According to rev-vdW-DF2, a (0 1 0)-oriented surface of orthorhombic NiRb₂Te₂ [No. 71] (8.2 Å thick film) has an electron affinity of 3.01 eV.

According to SCAN, a neutral Se antisite on the S site in a sheet of B₆C₃S₂Se (supercell size: 36 atoms) (remark: doubtful) has an electron affinity of 3.35 eV.

According to HSEsol, the (11-20) surface of CdHgSeTe [R3m] (8.9 Å film) has an electron affinity of 4.11 eV.

At the PBE+D3(BJ) level, the (100) surface of MgZnO2 [Pmn21] (6.6 Å film) shows an electron affinity of 3.34 eV.

According to GGA-PBEsol, a (1 0 0)-oriented surface of chalcostibite CuS₂Sb (15.0 Å thick film) has an electron affinity of 4.88 eV. Experimentally, CuS2Sb (Pnma) has an electron affinity of 3.43 eV (XPS).

According to PBE+D3(BJ), the (100) surface of Ga3As2Sb [I-4m2] (4.1 Å film) has an electron affinity of 3.86 eV.

According to GGA-PBEsol, a (0 1 0)-oriented surface of monoclinic HfO₂ (7.7 Å thick film) has an electron affinity of 1.58 eV. Measurements on HfO2 (phase not stated) find an electron affinity of 2.5 eV.

At the GGA-PBE level, a (0 0 1)-oriented surface of monoclinic O₄WZn [No. 13] (7.5 Å thick film) shows an electron affinity of 4.82 eV.

At the GGA-PBE level, a (112̄0)-oriented surface of rhombohedral CdSeTeZn [No. 160] (8.8 Å thick film) shows an electron affinity of 4.05 eV.

According to GGA-PBE, a (101̄0)-oriented surface of trigonal CsI₂In [No. 164] (4.5 Å thick film) has an electron affinity of 2.77 eV.

At the GGA-PBE level, a (1 1 1)-oriented surface of cubic BaCl₂ [No. 225] (8.5 Å thick film) shows an electron affinity of 1.76 eV.

According to HSE06@PBE, a (112̄0)-oriented surface of rhombohedral HgPbS₂ [No. 160] (6.1 Å thick film) has an electron affinity of 3.76 eV.

At the r²SCAN level, a (101̄0)-oriented surface of wurtzite CSi (hydrogen-terminated film, 5.3 Å thick) shows an electron affinity of 1.39 eV.

At the r²SCAN level, a sheet of rhombohedral GaInSe₂ [No. 160] (1-layer slab) (remark: doubtful) shows an electron affinity of 4.33 eV.

According to SCAN, a (0001)-oriented surface of beta-N₄Si₃ (7.3 Å thick film) has an electron affinity of 3.74 eV. As measured, N4Si3 (amorphous) has an electron affinity of 2 eV.

According to HSE06@PBE, the (100) surface of CsCNS [Pnma] (7.9 Å film) has an electron affinity of 1.13 eV.

According to GGA-PBEsol, a (1 1 0)-oriented surface of tetragonal MgSe₂Sr [No. 123] (5.9 Å thick film) has an electron affinity of 3.32 eV.

At the HSE03 level, a sheet of S₂Sc₆Se₃Te₄ (remark: doubtful) shows an electron affinity of 4.53 eV.

According to PW91, a (1 0 0)-oriented surface of orthorhombic Ga₂InN₃ [No. 36] (9.9 Å thick film) has an electron affinity of 4.87 eV.

According to r²SCAN, a (112̄0)-oriented surface of trigonal Al₂As₂GaP [No. 156] (7.9 Å thick film) has an electron affinity of 4.10 eV.

According to DFT-LDA, a sheet of orthorhombic S₃SeW₂ [No. 31] (2 monolayers) (remark: doubtful) has an electron affinity of 3.88 eV.

According to HSE06@PBE, the (11-20) surface of Na2ClBr [R-3m] (8.0 Å film) has an electron affinity of 1.75 eV.

At the WC level, a (112̄0)-oriented surface of rhombohedral Ca₂SeTe [No. 160] (9.5 Å thick film) shows an electron affinity of 2.76 eV.

At the HSE06@PBE level, a (112̄0)-oriented surface of trigonal MgSe₂Zn [No. 156] (4.1 Å thick film) shows an electron affinity of 3.05 eV.

According to HSE06+D3(BJ), a (112̄0)-oriented surface of hexagonal InN (7.1 Å thick film) has an electron affinity of 4.62 eV. In experiments on InN (P63mc), the electron affinity is 5.8 eV (approximate).

According to PBE+D3(BJ), a (0 0 1)-oriented surface of clinopyroxene GeMgO₃ (5.1 Å thick film) (remark: doubtful: the cells may differ in a second way, such as a distortion that only some of them made, so their differences needn't come from the stated change) has an electron affinity of 3.51 eV.

At the r²SCAN level, a sheet of BiGaS₃ shows an electron affinity of 4.67 eV.

According to GGA-PBEsol, a sheet of orthorhombic MoTe₄W [No. 51] (2 monolayers) has an electron affinity of 3.77 eV.

At the r²SCAN level, a sheet of monoclinic HfS₄Zr [No. 10] (1-layer slab) shows an electron affinity of 5.26 eV.

According to r²SCAN+D4, a (1 0 0)-oriented surface of monoclinic MgO₅Zn₄ [No. 12] (17.4 Å thick film) has an electron affinity of 4.71 eV. Experimentally, Zn0.8Mg0.2O (P63mc) has an electron affinity of 3.7 eV (film, UPS and UV-vis Tauc gap).

At the GGA-PBEsol level, a (101̄0)-oriented surface of wurtzite AlSb (7.5 Å thick film) shows an electron affinity of 3.91 eV. When AlSb (zincblende, F-43m) is measured, the electron affinity is 3.64 eV (300 K).

At the GGA-PBE level, a (110) film of KCl (about 8 Å thick, with Rb for the outermost K) shows an electron affinity of 1.17 eV.